Calculated properties

Task: estimate the the Hubbard-I limit (on PBEsol, with multiplets scaled to measurement) result for SmAl2Sn2 (space group No. 164).
Answer: position of the empty 4f level relative to EF 0.48 eV and mean lanthanide oxidation state in the Hubbard-I limit 3

Task: estimate the the Hubbard-I limit (on PBEsol, with multiplets scaled to measurement) result for SmGaSb2 (space group No. 20).
Answer: position of the empty 4f level relative to EF 1.20 eV and mean lanthanide oxidation state in the Hubbard-I limit 3

Task: estimate the the Hubbard-I limit (on PBEsol, with multiplets scaled to measurement) result for Sm3ReC (space group Pmmm).
Answer: position of the empty 4f level relative to EF 1.04 eV and mean lanthanide oxidation state in the Hubbard-I limit 3

Q: What does the Hubbard-I limit (on PBEsol, with multiplets scaled to measurement) give for Sm5CuBi3 (space group No. 189)?
A: The position of the empty 4f level relative to EF is 0.49 eV and the mean lanthanide oxidation state in the Hubbard-I limit is 3.

Q: What does the Hubbard-I limit (on PBEsol, with multiplets scaled to measurement) give for SmPb2Sn (space group P4/mmm)?
A: The position of the empty 4f level relative to EF is 0.30 eV and the mean lanthanide oxidation state in the Hubbard-I limit is 3.

Q: What does the Hubbard-I limit (on PBEsol, with multiplets scaled to measurement) give for Sm7Cd6Si2 (space group Cmmm)?
A: The position of the empty 4f level relative to EF is 0.64 eV and the mean lanthanide oxidation state in the Hubbard-I limit is 3.

Task: estimate the the Hubbard-I limit (on PBEsol, with multiplets scaled to measurement) result for Sm3PbC (space group Pm-3m).
Answer: position of the empty 4f level relative to EF 1.42 eV and mean lanthanide oxidation state in the Hubbard-I limit 3

Task: estimate the the Hubbard-I limit (on PBEsol, with multiplets scaled to measurement) result for Sm3AgC (space group No. 221).
Answer: position of the empty 4f level relative to EF 1.44 eV and mean lanthanide oxidation state in the Hubbard-I limit 3

Q: What does the Hubbard-I limit (on PBEsol, with multiplets scaled to measurement) give for SmMgZn2 (space group No. 225)?
A: The position of the empty 4f level relative to EF is 1.16 eV and the mean lanthanide oxidation state in the Hubbard-I limit is 3.

Task: estimate the the Hubbard-I limit (on PBEsol, with multiplets scaled to measurement) result for Sm2Bi (space group No. 139).
Answer: position of the empty 4f level relative to EF 0.50 eV and mean lanthanide oxidation state in the Hubbard-I limit 3

Q: What does the Hubbard-I limit (on PBEsol, with multiplets scaled to measurement) give for Sm3ZrBi5 (space group No. 193)?
A: The position of the empty 4f level relative to EF is 0.62 eV and the mean lanthanide oxidation state in the Hubbard-I limit is 3.

Task: estimate the the Hubbard-I limit (on PBEsol, with multiplets scaled to measurement) result for SmBi2 (space group No. 63).
Answer: position of the empty 4f level relative to EF 0.40 eV and mean lanthanide oxidation state in the Hubbard-I limit 3